DFT results

* orthorhombic AlPS4 (I222): DFT (LDA) (remark: doubtful: it relaxed to a cell whose proportions differ from the given one's by over 8%) V/N 22.2 Å³/atom [experiment: AlPS4 (P222): volume = 23.99 Å³/atom (diffraction)]
* scheelite CaWO4, (001) biaxial strain, ε_∥ = +1.5%, ε_⊥ = 0: DFT-HSE06 calculated minimum vertical band gap 5.728 eV
* InAl3SbAs3 (Pm): HISS calculated minimum vertical band gap 1.761 eV, harmonic average of the effective mass of holes over crystal directions 0.266 m₀
* Ta2Nb7 (C2/m): PET-MAD-S 1.6 (machine-learned potential) (remark: without LO-TO splitting) highest Γ-point phonon frequency 173 1/cm
* tetragonal PbTiO3 (P4mm): DFT-r2SCAN unit cell dimension a 3.868 angstrom, c 4.355 angstrom, crystallographic density D_x 7.722 g/cm³, average nearest-neighbor distance 1.995 angstrom, minimum first-shell coordination distance d_min of O 1.761 angstrom, longest center-to-vertex distance in the O coordination polyhedron 1.977 angstrom [experiment: a = 3.903, c = 4.152 Å (tetragonal perovskite), density = 7.9 g/cm³ (single crystal)]
* monoclinic Bi2S2Te (C2/m), +1.5% strain along the [100] axis, no transverse cell relaxation: rev-vdW-DF2 calculated minimum vertical band gap 0.891 eV
* tetragonal Mg5InSi (P4/mmm): DFT-PBEsol (remark: without LO-TO splitting) highest Γ-point phonon frequency 295 1/cm
* Be4Zn4S5Se3 (P3m1): DFT-PBEsol ΔH_f -0.83 eV/atom
* B20 RuGe (P2_13), -3% strain along the [001] axis, no transverse cell relaxation: DFT-PBEsol (remark: without LO-TO splitting) highest Γ-point phonon frequency 314 1/cm
* tetragonal TaTiNbAu (P4mm), fixed HfTiNbAu cell: r2SCAN+SOC DOS within ~0.2 eV of E_F 0.922 states/eV per atom
* orthorhombic GeSi9C2 (Pmm2), uniaxial [100] strain of +0.8%: DFT-r2SCAN V/N 16.6 Å³/atom
* monoclinic Ba2LaBiO6 (C2/m): DFT-r2SCAN (remark: without LO-TO splitting) highest Γ-point phonon frequency 647 1/cm
* In2GaAlP4 (P3m1), at 4 GPa: DD-r2SCANH calculated minimum vertical band gap 1.861 eV
* tetragonal La10CuAu (I4/mmm): PBEsol+SOC DOS within ~0.4 eV of E_F 1.461 states/eV per atom
* orthorhombic CsRbPb2I6 (Pmn2_1): DFT-r2SCAN ΔH_f -1.34 eV/atom
* tetragonal CsKRb2Mg4P4 (I4mm): DFT-PBEsol wavenumber of the lowest-lying optical phonon at the Brillouin zone centre (negative if imaginary) 64.21 1/cm, orientationally averaged electronic relative permittivity ε_r,∞ 6.392, direction-averaged n(0) 2.528, birefringence Δn (n_e − n_o) -0.244